Calculated properties

Q: What does DFT (PBEsol) give for PbBaZr2O6 (P4/mmm) (-2% uniaxial strain along [100])?
A: The mean atomic volume is 14.3 Å³ per atom.

Task: estimate the HSE06 hybrid DFT result for a 2D form of barium tin oxide BaSnO₂ (remark: doubtful).
Answer: electron affinity 3.04 eV

Q: What does vdW-DF give for Sn2Si3Ge5 (I-4m2) (+1.2% biaxial strain in the (001) plane)?
A: The mean atomic volume is 27.1 Å³ per atom.

Task: estimate the DFT-LDA result for Na₄Br₃Cl (Pm3̄m) (+1% (001) biaxial strain).
Answer: mean atomic volume 23.7 Å³ per atom

Task: estimate the DFT (PBE) result for Ba4BiAs (Cmcm) (+1.5% biaxial strain in the (100) plane).
Answer: maximum first-shell Ba–neighbour separation r_max 4.421 Å and out-of-plane strain normal to (100) -0.749 %

Q: What does HSE06@PBE give for SiAs₂O₇ (P6₃/m)?
A: The theoretical band gap Eg is 4.83 eV.

Q: What does MACE-MPA-0 (machine-learned potential) give for the lithium tantalum niobium sulfide Li₂TaNbS₆ (R3)?
A: The mean atomic volume is 20.0 Å³ per atom.

Q: What does SevenNet-l3i5 (machine-learned potential) give for ZrGe2SiO8 (C2) (+3% biaxial strain in the (001) plane)?
A: The mean atomic volume is 19.9 Å³ per atom.

Q: What does PET-OMAD-S (machine-learned potential) give for GaAlAsSb (R3m) (+0.8% (0001) biaxial strain) (remark: without LO-TO splitting)?
A: The ω_max(Γ) is 349 1/cm.

Task: estimate the MS2 result for δ-niobium nitride (pressure: 9 GPa).
Answer: mean atomic volume 10.6 Å³ per atom
Experimentally, NbN (Fm-3m) at ambient pressure has a volume of 10.50 Å³/atom (diffraction).

Task: estimate the AM05 result for Ta₂O₅ (tantalum pentoxide) (Cmmm) (+1% (001) biaxial strain).
Answer: theoretical minimum direct energy gap 2.753 eV
Experimentally, unstrained Ta2O5 (Amm2) has a band gap of 4.0 eV (powder, diffuse reflectance).

Task: estimate the PET-OMat-S (machine-learned potential) result for GeSi7C8 (R3m).
Answer: elastic stiffness c44 153.5 GPa

Q: What does DFT (PBEsol) give for the barium vanadium niobium oxide Ba₂VNbO₆ (P4/mmm) (+0.75% uniaxial deformation along [001])?
A: The total magnetic moment per atom is 0.16 μB/atom.

Q: What does DFT (PBEsol) give for HfMoN2 (P-6m2) (at 9 GPa)?
A: The volumetric change is -2.677 %.

Q: What does DFT (PBEsol) give for the hafnium tin selenide HfSn₃Se₈ (Pm3̄m) (pressure: 2 GPa)?
A: The length of lattice vector a is 6.617 Å, the mass density is 6.687 g cm⁻³, the average nearest-neighbor distance ⟨dNN⟩ is 2.776 Å, the shortest Hf nearest-neighbour distance is 2.730 Å, the maximum first-shell Hf–neighbour separation r_max is 2.730 Å and the volumetric change is -3.087 %.

Task: estimate the PBE+D3(BJ) result for MoWS2Se2 (P-6m2).
Answer: conduction-band effective mass 0.50 m_0